Computed values

CsC8P (space group C2/m) by r2SCAN → volume per atom 18 A^3/atom
MgMoO<sub>6</sub>Se (space group P2<sub>1</sub>3, No. 198) by r2SCAN+U → volume per atom 16 A^3/atom
Na4Ca5Mn2Te9 (space group C2/m) by r2SCAN → volume per atom 31 A^3/atom
F<sub>3</sub>Fe<sub>2</sub>O (space group P-1, No. 2) by r2SCAN+U → volume per atom 12 A^3/atom
BaCo<sub>2</sub>O<sub>6</sub>Th (space group P2<sub>1</sub>/m, No. 11) by r2SCAN+U → volume per atom 12 A^3/atom
Mn<sub>2</sub>Pd (space group Pnma, No. 62) by r2SCAN → volume per atom 15 A^3/atom
CoAuF6 (space group P-1) by r2SCAN+U → volume per atom 14 A^3/atom
FeCr2O4 (space group Cmcm) by r2SCAN+U → volume per atom 10 A^3/atom [lab value: FeCr2O4 (Fd-3m): volume 10.50 Å³/atom (diffraction)]
LiO<sub>4</sub>ScTi (space group Ima2, No. 46) by r2SCAN → volume per atom 11 A^3/atom
NbO<sub>2</sub> (space group P2<sub>1</sub>/c, No. 14), NSP calculation by r2SCAN+rVV10 → volume per atom 11 A^3/atom [lab value: NbO2 (I41/a): volume 11.69 Å³/atom (diffraction)]
B2 AlRu (space group Pm-3m, No. 221) by PBE → volume per atom 14 A^3/atom [lab value: volume 13.39 Å³/atom (diffraction)]
Cl<sub>11</sub>FeMg<sub>2</sub>Rb<sub>4</sub> (space group Amm2, No. 38) by r2SCAN+U+rVV10 → volume per atom 27 A^3/atom
Cs2Li2CrSe4 (space group Ibam) by r2SCAN+rVV10 → volume per atom 28 A^3/atom
CoO<sub>7</sub>Si<sub>2</sub>Sr<sub>2</sub> (space group P4<sub>2</sub>/mnm, No. 136) by r2SCAN+U → volume per atom 14 A^3/atom
Br<sub>3</sub>CsV (space group P6<sub>3</sub>/mmc, No. 194) by r2SCAN+U+rVV10 → volume per atom 31 A^3/atom [lab value: volume 31.36 Å³/atom (diffraction)]
Br<sub>4</sub>Cs<sub>2</sub>Pd (space group Cmce, No. 64) by r2SCAN → volume per atom 38 A^3/atom
Cr<sub>2</sub>Lu<sub>5</sub>O<sub>12</sub>Y (space group P1, No. 1) by PBEsol → volume per atom 13 A^3/atom
CsAuICl2 (space group I4/mmm) by HSE06 → volume per atom 39 A^3/atom
Hf<sub>4</sub>Nb<sub>2</sub>O<sub>13</sub> (space group P1, No. 1) by r2SCAN+rVV10 → volume per atom 11 A^3/atom
F<sub>4</sub>MnNi (space group I4<sub>1</sub>md, No. 109) by r2SCAN → volume per atom 12 A^3/atom
Be<sub>3</sub>NbNi<sub>2</sub> (space group P6/mmm, No. 191) by r2SCAN → volume per atom 11 A^3/atom
AgF<sub>2</sub> (space group P4<sub>1</sub>2<sub>1</sub>2, No. 92) by HSE06 → volume per atom 15 A^3/atom [lab value: AgF2 (Pbca): volume 13.80 Å³/atom (diffraction)]
chalcopyrite BCuS<sub>2</sub> by HSE06 → volume per atom 14 A^3/atom
WCr6Pt (space group Pm-3), no spin by r2SCAN → volume per atom 13 A^3/atom
Ag<sub>3</sub>Bi<sub>2</sub>Cs<sub>3</sub> (space group R-3m, No. 166) by PBE → volume per atom 41 A^3/atom
Na3RhH4 (space group I4/mmm) by PBE0 → volume per atom 12 A^3/atom
Br<sub>4</sub>LuRb (space group P2/c, No. 13) by PBE → volume per atom 41 A^3/atom
BaBiF<sub>5</sub> (space group R3m, No. 160) by PBE0 → volume per atom 15 A^3/atom
Hf<sub>3</sub>O<sub>12</sub>Sc<sub>4</sub> (space group R3, No. 146) by PBE → volume per atom 12 A^3/atom
AuInSe<sub>2</sub> (space group I-42m, No. 121) by r2SCAN+rVV10 → volume per atom 28 A^3/atom
F<sub>6</sub>FeK<sub>2</sub>Mg (space group Immm, No. 71) by r2SCAN+U → volume per atom 13 A^3/atom
Be<sub>2</sub>CN<sub>2</sub>V<sub>2</sub> (space group R-3m, No. 166) by r2SCAN+rVV10 → volume per atom 8 A^3/atom